Computed values

| compound | space group | system | theory | theoretical band gap [eV] | experiment |
|---|---|---|---|---|---|
| ZrMoSe₃Te | P3m1 | at 1 GPa | HSE | 0.00 | - |
| VB2F8 | C2/m | - | HSE06+D3(BJ) | 5.14 | - |
| CdZn₃Te₄ | Pmm2 | - | MN15 | 2.78 | - |
| TaNbSi₂C₄ | P3m1 | under biaxial strain of -3% in the (101̄0) plane | HSE | 0.00 | - |
| SrMg₂As₂ | P3̄m1 | - | HSE | 1.96 | - |
| IrCuAl₂ | Cmme | - | MN12-SX | 0.00 | - |
| Nb₂P₃ | P6̄m2 | - | r²SCAN+SOC | 0.00 | - |
| Ag₂NiAl₃ | P4/mmm | with the lattice vectors of Rh₂NiAl₃ | optB88-vdW | 0.00 | - |
| Au3VTe4 | P-43m | on the lattice of Ag3VTe4 | HSE | 1.05 | - |
| Ta₂CrIr | P4/mmm | (001) in-plane biaxial strain of -3.6%, no out-of-plane cell relaxation | HSE | 0.00 | - |
| GeSiN₂O | Cm | under biaxial strain of +1.5% in the (001) plane | BLYP | 3.67 | - |
| ScTi5W2Zn4 | I4/mmm | - | AM05 | 0.00 | - |
| CdZnOS | P4/nmm | - | HSE | 0.00 | - |
| AlRh₂Si | P4/mmm | - | GGA-PBEsol | 0.00 | - |
| Mg₃Sc₂Os | P4/mmm | - | r²SCAN | 0.00 | - |
| K₂PdC₂ | P3̄m1 | - | GW (G0W0@HSE06) | 2.69 | optical gap = 2.55 eV (at the absorption edge's inflection point, at an unstated temperature, by diffuse reflectance, on a powder) |